First-principles data

Pt12Zn3Al (P4/mmm) by DFT-r2SCAN => C11 312 GPa, C12 201 GPa, C13 203 GPa, C33 310 GPa, C44 108 GPa, C66 106 GPa
V3ZnN (Cmcm) by DFT-r2SCAN => modulus of rigidity 94.2 GPa, E 238 GPa, negative ratio of transverse to axial strain 0.26, volumetric mass density 6.56 g/cm³, bulk modulus 168 GPa, universal elastic anisotropy (A_U) 0.44
Cs2Pt3Se4 (Fmmm) by r2SCAN+rVV10 => mean Bader charge on cesium atoms 0.80 e, mean Bader charge on platinum atoms -0.07 e, mean Bader charge on selenium atoms -0.34 e
Sc3NiAu2Zn3 (P-62m) by DFT-r2SCAN => bulk modulus 110 GPa
Zr6As2S (C2/m) by DFT-r2SCAN => number of electrons in occupied 3p states per S atom 4.3, DOS-weighted average of E − E_F over occupied S 3p states -6.14 eV
CaPd5Si (P4/mmm) by DFT-r2SCAN => C11 186 GPa, C12 128 GPa, C13 94.6 GPa, C33 188 GPa, C44 43.4 GPa, C66 83.8 GPa
Sr2HoTaO6 (P2_1/c) by DFT-r2SCAN => average atomic basin volume of strontium from Bader analysis 16.5 Å³, average atomic basin volume of holmium from Bader analysis 12.6 Å³, average atomic basin volume of tantalum from Bader analysis 8.9 Å³, average atomic basin volume of oxygen from Bader analysis 14.2 Å³
Ba2InMoO6 (R-3m) by DFT-HSE06 => calculated smallest direct band-gap energy E_g,dir 1.60 eV
C24H32CuN4O6 (P-1) by r2SCAN+rVV10 => E_above_hull 126 meV/atom, cohesive energy 4.77 eV/atom, volumetric mass density 1.51 g/cm³
ZnIn2S4 (P2/m) by r2SCAN+rVV10 => mean atomic volume 22.9 Å3/atom; vs expt.: ZnIn2S4 (R3m): volume 22.90 Å³/atom (diffraction)
YRuSi2 (P2_1/m) by DFT-r2SCAN => C44 74.6 GPa, C55 54.3 GPa, C66 79.8 GPa, C15 -10.7 GPa, C25 19.8 GPa, C35 -17.9 GPa
C11H7Cl2NS (P2_1) by r2SCAN+rVV10 => bulk modulus 12 GPa